DFT results

1. Pd$_4$LaGd (space group F-43m): DFT (PBEsol) V/N 18.8 A^3/atom
2. HfSi$_3$C$_4$ (space group P3m1): GFN1-xTB (tight binding) V/N 12.6 A^3/atom
3. TiZr$_2$HfN$_4$ (space group Pmm2), +3% biaxial strain in the (001) plane: MACE-MPA-0 (machine-learned potential) V/N 11.9 A^3/atom
4. ordered Hf$_{0.25}$Zr$_{0.75}$Si (space group Pm): DFT (LDA) V/N 16.8 A^3/atom
5. Al$_2$CuAuO$_4$ (space group P-6m2), at 9 GPa: DFT (r2SCAN) V/N 10.1 A^3/atom
6. SnZrS$_2$Se$_2$ (space group P3m1): PBE+D3(BJ) V/N 23.6 A^3/atom
7. ordered CdSe$_{0.4}$Te$_{0.6}$ (space group C2/m): PET-OMAD-S (machine-learned potential) V/N 25.2 A^3/atom
8. PbLi (space group Fd-3m): PET-OMat-S (machine-learned potential) V/N 25.7 A^3/atom [measured: PbLi (R-3m): volume 22.21 Å³/atom (diffraction)]
9. Ga$_2$In$_4$P$_3$As$_3$ (space group Cm): PET-OMat-S (machine-learned potential) V/N 26.0 A^3/atom
10. Cs2AgInCl6 double perovskite (space group Fm-3m), at 2 GPa: DFT (PBE) V/N 28.3 A^3/atom [measured: Cs2AgInCl6 (Fm-3m) at ambient pressure: volume 28.68 Å³/atom (213 K, diffraction)]
11. Sn$_2$CSi (space group P3m1): PET-OMat-S (machine-learned potential) V/N 22.0 A^3/atom
12. Cu$_2$MgSr$_2$Bi$_2$O$_8$ (space group I4/mmm), at 3 GPa: PBE+D3(BJ) V/N 13.4 A^3/atom
13. InAlP2 (space group P-4m2), -2% uniaxial strain along [001]: GFN1-xTB (tight binding) V/N 23.6 A^3/atom
14. TlGaF4 (space group I-4m2): revPBE V/N 20.7 A^3/atom
15. TaNaO$_3$ (space group Pnma), at 8 GPa: PET-MAD-S 1.6+D3(BJ) (machine-learned potential) V/N 11.0 A^3/atom [measured: TaNaO3 (Pnma) at ambient pressure: volume 11.74 Å³/atom (diffraction)]
16. C36 NbCo2 (space group P63/mmc): DFT (r2SCAN) V/N 12.4 A^3/atom [measured: NbCo2 (Fd-3m): volume 12.95 Å³/atom (diffraction)]
17. SnZn3Te4 (space group P4/mmm), at 4 GPa: DFT (LDA) V/N 23.0 A^3/atom
18. Zn$_2$MgO$_3$ (space group Imm2): PET-OMAD-S (machine-learned potential) V/N 11.8 A^3/atom
19. SnSi5 (space group P3m1): DFT (r2SCAN) V/N 22.3 A^3/atom
20. SnAl$_2$BaO$_6$ (space group R32), at 5 GPa: DFT (PBEsol) V/N 10.7 A^3/atom
21. LiMg2 (space group P63/mmc), -1% uniaxial strain along [0001]: MEAM (force field) V/N 21.5 A^3/atom
22. cubic Rb$_2$S, at 2 GPa: DFT (PBEsol) V/N 34.4 A^3/atom [measured: Rb2S (Fm-3m) at ambient pressure: volume 37.31 Å³/atom (diffraction)]
23. AlGa$_4$N$_2$Sb$_3$ (space group R3m): DFT (PBEsol) V/N 21.2 A^3/atom
24. SnGeSi$_2$O$_8$ (space group Pm): PET-OMAD-S (machine-learned potential) V/N 9.3 A^3/atom